DFT results

DFT-r2SCAN run on CaBi2Te4 (R-3m) finished: ε_inf = 13.87
DFT-r2SCAN run on ZnAg2GeS4 (Pc) finished: crystallographic density D_x = 4.64 g cm⁻³, decomposition energy ΔE_d (compound minus competing phases) = -18 meV atom⁻¹, cohesive energy = 3.33 eV atom⁻¹ [experimental value: ZnAg2GeS4 (tetragonal): density 4.6799 g/cm³ (calculated from X-ray cell)]
HSE06 with spin-orbit coupling, on the junction's k-mesh run on cubic antiperovskite BiCa3N finished: computed band gap of the junction material with spin-orbit coupling = 0.63 eV
DFT-r2SCAN run on α-Ti (P63/mmc) finished: computed energy band gap = 0.0 eV [experimental value: band gap 0 eV (a metal, no gap)]
DFT-HSE06 run on Bi6SeO12 (R-3) finished: computed min. direct gap = 3.17 eV, bandgap calculated with spin–orbit coupling (SOC) = 2.80 eV
r²SCAN+rVV10 run on AlGeTe3 (P-31m) finished: E_f = -0.3 eV atom⁻¹
r²SCANh run on YSc3O6 (Ia-3) finished: magnetic moment per atom = 0.0 Bohr magnetons per atom
DFT-r2SCAN run on V2FeAg3O8 (C2/c) finished: mean free path above which phonons carry half of the heat at room temperature (Boltzmann transport, r²SCAN) = 1.5 nm, four-phonon scattering rate of heat-carrying phonons normalized to their total rate at room temperature (Boltzmann equation, r2SCAN functional) = 12.7 %
DFT-HSE06 run on GaCsO2 (Fd-3m) finished: computed min. direct gap = 4.79 eV, bandgap calculated with spin–orbit coupling (SOC) = 4.79 eV, crystallographic density D_x = 5.21 g cm⁻³, decomposition energy ΔE_d (compound minus competing phases) = 51 meV atom⁻¹
DFT-r2SCAN run on Mo2WTi3B4 (Amm2) finished: electron-phonon resistivity at 300 K = 12 μΩ cm
r²SCAN+U run on LiHgVO4 (Cmcm) finished: magnetic moment per atom = 0.0 Bohr magnetons per atom
DFT-r2SCAN run on GaFe3Ta2 (20-21) (P63/mmc) finished: surface energy γ = 2.7 J/m^2
DFT-HSE06 run on LiNi3O4 (C2/m) finished: phonon MFP at 50% of cumulative κ_L at room temperature from the HSE06 Boltzmann transport equation = 51.6 nm, τ_4ph⁻¹/τ_tot⁻¹ for heat-carrying phonons at room temperature (HSE06, Boltzmann equation) = 10.2 %
TASK run on RbO6 (C2/c) finished: computed TASK band gap indirectness (E_dir − E_g) = 0.00 eV
G0W0 with spin-orbit coupling run on SbSe2 (Cmc21) finished: computed energy band gap = 0.8 eV
DFT-HSE06 run on InAuSe2 (I-42m) finished: birefringence at 248 nm from the HSE06 band structure = 0.414, 248 nm refractive index calculated with the HSE06 hybrid functional = 2.92
DFT-r2SCAN run on diamond cubic Si (Fd-3m) finished: largest principal value of the r2SCAN BTE lattice thermal conductivity tensor at room temperature = 159.79 W/m-K
DFT (LDA) run on PtTmGe2 (Immm), compare: mixture (remark: 4f levels left out) finished: V_LDA = 18.09 A^3/atom, LDA-calculated formation enthalpy ΔH_f at 0 K = -0.895 eV atom⁻¹
r²SCAN+rVV10 run on Sc3BO6 (1 1 0) (Pnma) finished: surface energy γ = 1.6 J/m^2
r²SCAN, for the best-conducting or the mean polarisation run on MoSc2 (P4/nmm) (remark: above a zero of ε1 at 1.90 eV that is too damped to count) finished: lowest plasmon energy for the most conductive or the average polarisation = 11.60 eV
DFT-r2SCAN run on ordered Sr0.5Ca0.5Al2 (F-43m) finished: volume = 22 A^3/atom
DFT-r2SCAN run on Pd2GaTe (P21/c), (100) surface finished: surface energy γ = 0.3 J/m^2
DFT-HSE06 run on RuMgLaSrO6 (Pc) (remark: or more, without spin-orbit coupling) finished: HSE06 hole effective mass along the heaviest direction = 50 mₑ
DFT-r2SCAN run on γ-AlLiO2 finished: E_f = -3.0 eV atom⁻¹ [experimental value: formation enthalpy -3.08 eV/atom (298 K, Kubaschewski's thermochemical tables)]